Calculated properties

orthorhombic CaCl2 [Pnnm] / PBEsol / GH: 12.42 GPa / polycrystalline Young's modulus (Hill): 31.29 GPa / isotropic Poisson ratio (VRH): 0.259 / polycrystalline longitudinal elastic wave velocity vl: 4.122 km/s / polycrystalline shear wave velocity: 2.349 km/s
GaAlN2 [R-3m] / PBEsol / c33: 588.5 GPa / c44: 146.1 GPa / isotropic Poisson ratio (VRH): 0.211 / polycrystalline longitudinal elastic wave velocity vl: 9.104 km/s / polycrystalline shear wave velocity: 5.512 km/s / Debye temperature from elastic wave velocities: 876.8 K
MgBe2P2 [P-3m1] / PBEsol / volume per atom: 14.1 Å^3/atom
GeSiC2 [P-4m2] / PBEsol / computed min. direct gap: 1.753 eV
ZrSiC2 [P3m1] / PBEsol (remark: without LO-TO splitting) / maximum zone-center phonon frequency (no LO-TO splitting): 766 cm^-1
HfTaN2 [P-6m2] / PBEsol / ρ: 14.79 g/cm3 / average nearest-neighbor distance: 2.207 Å / a-axis length: 3.017 Å / cell parameter along the c axis: 5.518 Å / average Ta-site bond length (6 nearest neighbors): 2.191 Å
zincblende BAs / GFN1-xTB (tight binding) / effective mass of electrons: 0.35 m0
PdS [P4_2/mmc] / LDA / volume per atom: 18.0 Å^3/atom; vs expt.: PdS (P42/m): volume 17.08 Å³/atom (diffraction)
fluorite-type SrCl2 / PBEsol / wavenumber of the lowest-lying optical phonon at the Brillouin zone centre (negative if imaginary): 141.3 cm^-1 / orientation-averaged phonon thermal conductivity at 300 K: 2.814 W/(m·K) / mean κ_lat of the monoisotopic crystal at T = 300 K: 2.835 W/(m·K); vs expt.: thermal conductivity 2.3 W/(m K) (300 K)
rhombohedral GeTe, at 4 GPa / PBEsol / GH: 46.51 GPa / polycrystalline Young's modulus (Hill): 112.9 GPa / c11: 136.2 GPa / c12: 26.56 GPa / c13: 44.86 GPa / c33: 90.82 GPa; vs expt.: GeTe (R3m) at ambient pressure: shear modulus 23.4 GPa (ultrasonic pulse-echo time of flight), Young's modulus 50.9 GPa (resonant ultrasound spectroscopy at room temperature)
CuAu-type InGaP2, -1% biaxial strain in the (001) plane / PBE / direction-averaged hole mass mh (harmonic mean): 0.174 m0
ZnSiN2 [P3m1], -2% biaxial strain in the (0001) plane / PBE+D3(BJ) / direction-averaged hole mass mh (harmonic mean): 0.733 m0 / strain-induced change in total energy: 10.41 meV atom⁻¹ / mean in-plane normal stress in the tension-positive convention: -8.180 GPa
CaPb3Se4 [Pm-3m] / PBEsol / polycrystalline shear wave velocity: 2.011 km/s / Debye temperature from elastic wave velocities: 219.9 K
zinc-blende InAs [F-43m], at 4.5 GPa / HSE06 / computed bandgap energy: 0.62 eV; vs expt.: InAs (cubic, F-43m) at ambient pressure: band gap 0.36 eV (300 K)
AlB3N4 [P-43m] / r2SCAN / direction-averaged hole mass mh (harmonic mean): 0.638 m0
orthorhombic BaBr2 [Pnma] / PBEsol / ρ: 4.995 g/cm3 / average nearest-neighbor distance: 3.243 Å / a-axis length: 8.166 Å / b-axis lattice constant: 4.910 Å / cell parameter along the c axis: 9.853 Å / average Br-site bond length (first coordination sphere): 3.562 Å; vs expt.: density 4.781 g/cm³ (C23), a = 8.276, b = 4.956, c = 9.919 Å (quoted from Brackett et al., on the paper's own axes)